* Tl3InP2Sb2 in C2: r2SCAN (remark: without LO-TO splitting) highest zone-center phonon frequency 296 cm-1
* InNaS₂ in C2: PBEsol formation energy -0.9 eV/atom
* Hg₃S₂Se in Immm: PBEsol elastic Debye temperature 183.7 K
* TaZnNi in P63/mmc: HSE06 volume 14 Å³/atom
* Mg6Se4TeS in Cm: PET-OMat-S (machine-learned potential) shear modulus (Hill average) 14.95 GPa, Young's modulus (Hill average) 40.29 GPa, Poisson's ratio (Hill average) 0.347, longitudinal speed of sound in a polycrystal 4.516 km/s, transverse speed of sound in a polycrystal 2.183 km/s, elastic Debye temperature 242.3 K
* ZnSr₂O₂ClBr in I4mm: r2SCAN formation energy -2.5 eV/atom
* CuSc₃O₆ in P1̄: SevenNet-l3i5+D3(BJ) (machine-learned potential) volume 11 Å³/atom
* rock-salt ScN in Fm-3m, +1.5% uniaxial strain along [111]: r2SCAN volume 11 Å³/atom; vs observed: unstrained ScN (Fm-3m): volume = 10.94 Å³/atom (diffraction)
* Sr6Bi3IBr2 in C2/m, +4.5% biaxial strain in the (001) plane, other dimensions held: MACE-MPA-0 (machine-learned potential) energy relative to the unstrained cell 22.17 meV/atom, mean in-plane stress, positive in tension 1.786 GPa
* Ni₂HfSi₂ in I4/mmm: PBEsol (remark: without LO-TO splitting) highest zone-center phonon frequency 520 cm-1
* K2SnCd2Te4 in C2/m: HSE06 elastic Debye temperature 145.8 K
* SrB₂HfO₆ in R3̄c, cell parameters taken from BaB₂HfO₆: r2SCAN (remark: without LO-TO splitting) highest zone-center phonon frequency 1208 cm-1
* Ti2TaS5Se in P3m1, at 1.5 GPa: HSE06+D3(BJ) volume 18 Å³/atom
* Rh₂MgCaC₂ in Fmmm: AM05 volume 15 Å³/atom
* Al₂CaB₂O₇ in R32: LDA (remark: doubtful) hole mass (harmonic mean over directions) 4.245 m_e
* BaSi2 in P6/mmm, -1% biaxial strain in the (11-20) plane: rSCAN computed band gap 0.0 eV; vs observed: unstrained BaSi2 (phase not stated): band gap = 1.3 eV (approximate value)